| formula | space group | case | method | remark | result | experiment |
|---|---|---|---|---|---|---|
| Hf1 N6 Ti2 Zr3 | No. 38 | - | MACE-MPA-0 (machine-learned potential) | - | mean atomic volume 11.4 A^3/atom | - |
| As1 Mn1 Rh1 | No. 189 | - | LAK | - | near-Fermi-level density of states (DOS, window half-width ≈ 0.2 eV) 0.577 states/eV per atom; spin polarization near the Fermi level -28.13 %; maximum local spin moment 4.010 μB | ordered moment = 3.55 μB (for Mn, roughly, at 6 K, by neutron diffraction) |
| C2 Si1 Ti4 Zn1 | No. 187 | - | r2SCAN | - | near-Fermi-level density of states (DOS, window half-width ≈ 0.2 eV) 0.419 states/eV per atom | - |
| Mg2 S1 Se1 Te2 Zn2 | No. 99 | - | rev-vdW-DF2 | - | near-Fermi-level density of states (DOS, window half-width ≈ 0.2 eV) 0.135 states/eV per atom | - |
| Hf1 N4 Ti1 Zr2 | No. 67 | - | optB88-vdW | doubtful: it includes the strain energy of another functional's geometry | E$_f$ -1.94 eV per atom | - |
| Au1 Br3 Cs1 | No. 12 | cell parameters taken from RbAuBr$_3$ | HSE06 | - | calculated minimum vertical band gap 1.338 eV | unstrained Au1 Br3 Cs1 (I4/mmm): band gap = 1.6 eV |
| Fe2 Mn1 | No. 139 | - | PET-OMat-S (machine-learned potential) | - | mean atomic volume 11.1 A^3/atom | - |
| β-lutetium disilicate | - | - | LDA | - | calculated minimum vertical band gap 4.538 eV | optical gap = 7.15 eV (10 K, exciton peak in synchrotron VUV luminescence excitation) |
| Ga8 S1 Se5 Te2 | - | ultrathin sheet | PBEsol | - | IP 5.61 eV | - |
| S4 Sn1 Zr1 | - | ultrathin sheet, cell parameters taken from ZrSnSe$_4$ | PBE | - | IP 6.64 eV | - |
| PtAuSn6Bi2 | C2 | - | MACE-MPA-0 (machine-learned potential) | without LO-TO splitting | highest Γ-point phonon frequency 123 cm-1 | - |
| Al2 Bi1 La1 O6 | No. 121 | +2.4% equibiaxial strain in (001) | MACE-MPA-0 (machine-learned potential) | - | mean atomic volume 11.5 A^3/atom | - |
| Fe1 H4 Mn1 O4 | No. 10 | - | rVV10 | not the ground state; doubtful: the gap is so narrow that the bands may be inverted | CBM effective mass 2.96 m_0 | - |
| Mn2FePtNi4 | Pmm2 | -3% biaxial strain in the (010) plane | MACE-MPA-0 (machine-learned potential) | - | mean atomic volume 11.9 A^3/atom | - |
| Au4MnWO6 | P-1 | - | PBE+U | - | maximum local spin moment 3.160 μB | - |
| Sn2SiGeO8 | Pmmm | - | PET-OMAD-S (machine-learned potential) | - | mean atomic volume 10.5 A^3/atom | - |
| cubic SrTiO3 | Pm-3m | +1.6% uniaxial strain along [111] | PBEsol | doubtful | lowest optical-branch frequency at the BZ center (negative for an imaginary mode) -110.3 cm-1 | - |
| c-sodium tetrathioantimonate | - | - | MACE-MPA-0 (machine-learned potential) | - | mean atomic volume 24.0 A^3/atom | Na3SbS4 (P-421c): volume = 23.39 Å³/atom (diffraction) |
| Au2 Co1 Ni1 Sn4 | No. 10 | - | PBEsol | - | E$_f$ -0.24 eV per atom | - |
| B2 NiAl | Pm-3m | -2% uniaxial strain along [111] | r2SCAN | - | near-Fermi-level density of states (DOS, window half-width ≈ 0.2 eV) 0.388 states/eV per atom; average Fermi velocity 7.563 10⁵ m/s | - |
| gallium monosulfide | - | ultrathin sheet | PBEsol | without LO-TO splitting | highest Γ-point phonon frequency 371 cm-1 | - |
| alpha-elemental tantalum | - | - | MACE-MPA-0 (machine-learned potential) | - | mean atomic volume 18.3 A^3/atom | volume = 18.06 Å³/atom (diffraction) |
| Bi1 S6 Sb3 | - | ultrathin sheet, biaxial in-plane strain ε = +1.6% | LDA | - | calculated energy band gap 0.50 eV | - |
| ilmenite-type MnNiO$_3$ | - | -0.8% equibiaxial strain in (11-20) | PBEsol | doubtful | CBM effective mass 2.71 m_0 | - |